Simulation summary

crystal  symmetry  case  theory  remark  result  experiment
Hf1 Re2  P63/mmc  +1.5% (0001) biaxial strain, out-of-plane dimension fixed  r2SCAN  without LO-TO splitting  top zone-centre optical mode 230 cm^-1  -
LiI (lithium iodide)  Fm-3m  under 2 GPa  PBE  -  average ε_∞ 4.364; mean long-wavelength refractive index 2.089; birefringence Δn (n_e − n_o) 0.000  LiI (Fm-3m) at ambient pressure: electronic permittivity 3.8 (tabulated), refractive index 1.96 (298 K, Eu-activated)
rock-salt NbC  Fm-3m  on the lattice of NbN  r2SCAN+rVV10  -  calculated bandgap energy 0.00 eV  unstrained NbC (Fm-3m): band gap 0 eV (a metal, no gap)
AgAlTe2 (silver aluminum ditelluride)  P-3m1  -  PBE  -  lattice parameter along the a axis 4.070 Å; unit cell dimension c 7.079 Å; ρ_calc 6.378 g cm⁻³; average nearest-neighbor distance 2.896 Å; shortest Al–neighbor distance in the first coordination shell 2.848 Å; first-shell Al bond distance (max.) 2.848 Å  -